DFT results

* α-alane (aluminium hydride), (11-20) surface plane, t_film = 11.2 Å: DFT (PBE) IP 6.59 eV
* zinc-blende CdSe (space group F-43m), In substituting for Cd, 1 in 16: HSEsol computed highest occupied to lowest unoccupied eigenvalue gap 0.000 eV, max. atomic spin moment m_s 0.060 Bohr magnetons
* (11-20) ZnCdSeTe surface (space group R3m), t_film = 19.7 Å: DFT-LDA IP 5.61 eV
* intermetallic Mn2Fe3Co3 (space group R-3m): DFT (PBE) electronic DOS in a window of about ±0.4 eV centered on the Fermi energy 0.961 states/eV per atom, spin polarization ratio near the Fermi energy 24.79 %, max. atomic spin moment m_s 2.587 Bohr magnetons
* Hf5Zr2NbN8 (space group Pm): RPBE (remark: doubtful: it includes the strain energy of another functional's geometry) heat of formation -1.45 eV per atom
* HfCoPt6 (space group P4/mmm): r2SCAN meta-GGA electronic DOS in a window of about ±0.4 eV centered on the Fermi energy 0.638 states/eV per atom, max. atomic spin moment m_s 2.380 Bohr magnetons
* Si2WGeO8 (space group I-42m): DFT-LDA (remark: doubtful: it includes the strain energy of another functional's geometry) heat of formation -2.15 eV per atom
* (110) thortveitite-type YDS surface, t_film = 16.3 Å: HSE06@PBE computed minimum direct band gap 5.889 eV
* niobium molybdenum selenide (NbMoSe4) (space group P-6m2), neutral vacancy on the selenium sublattice (next to 3 Nb), 24-atom supercell, elemental reference states: PBE+rVV10L (remark: doubtful: it includes the strain energy of another functional's geometry) defect formation enthalpy ΔH_f 2.29 eV
* (100) CdBaPF surface (space group P4/nmm), t_film = 6.6 Å: HSE06 hybrid DFT computed minimum direct band gap 1.520 eV
* (11-20) AlInAsSb surface (space group R3m), t_film = 4.4 Å: SCAN IP 5.34 eV
* germanium(II) selenide, nanosheet: DFT (PBEsol) IP 4.59 eV
* defect chalcopyrite mercury selenogallate, neutral antisite selenium on the gallium sublattice (site 2 of 2), 35-atom supercell, elemental reference states: r2SCAN+D4 (remark: doubtful: it includes the strain energy of another functional's geometry) defect formation enthalpy ΔH_f 3.55 eV
* SrZn2Sb2 (space group P-3m1), (11-20) surface, 6.7 Å film: DFT (PBEsol) computed energy band gap 0.44 eV [lab value: bulk SrZn2Sb2 (P-3m1): band gap 0.27 eV (polycrystal, thermal gap from the Seebeck maximum)]
* (11-20) intermetallic AgIn surface (space group P-6m2), t_film = 9.5 Å: DFT (PBEsol) ⟨d_NN⟩ 2.807 Å, extent of the slab's atomic coordinates along the surface normal 8.346 Å, minimum interatomic distance 2.762 Å
* Hf5C2N3 (space group I4/mmm), (110) surface, 4.5 Å film: PET-MAD-S 1.6 (machine-learned potential) specific surface energy 1.78 J m⁻²
* LiScS2 (space group P-6m2), (11-20) surface, 13.0 Å film: DFT (PBEsol) ⟨d_NN⟩ 2.465 Å, extent of the slab's atomic coordinates along the surface normal 11.64 Å, minimum interatomic distance 2.370 Å
* PdNiSi2 (space group P21/m): DFT (PBE) heat of formation -0.50 eV per atom
* potassium mercury bismuth antimonide (K2Hg2BiSb) (space group P-6m2), neutral antisite mercury on the bismuth sublattice, calculated in a cell of 24 atoms: HSE06+D3(BJ) (remark: doubtful) total spin magnetic moment of the cell 0.500 Bohr magnetons, max. atomic spin moment m_s 0.045 Bohr magnetons
* SnPb3SSe2Te (space group Pmmm): DFT-LDA highest zone-center phonon frequency of the computed cell 182.6 1/cm
* cadmium tin sulfide (CdSnS2) (space group R3m), nanosheet, 1L: PBE0@PBE (remark: doubtful) electron affinity (EA) 4.87 eV
* rhenium phosphide (ReP3) (space group Pnma), (001) surface plane, t_film = 5.2 Å: DFT (PBE) specific surface energy 1.74 J m⁻²
* MoW3Se6Te2, sheet: DFT (PBEsol) (remark: doubtful) electron affinity (EA) 3.47 eV
* yttrium aluminum nitride (YAl3N4) (space group C2/m), (100) surface plane, t_film = 19.8 Å: DFT (PBEsol) electron affinity (EA) 2.57 eV